Crystal	Space group	observed	Functional	Atomic volume [Å3/atom]
W3Mo2Cr	Cmmm	-	r²SCAN	15
CoNb4Te4	Pbam	-	r2SCAN+rVV10	26
La6MgAg5	Immm	-	r²SCAN	28
PuRh2	Fd-3m	volume 17.49 Å³/atom (diffraction)	r²SCAN	18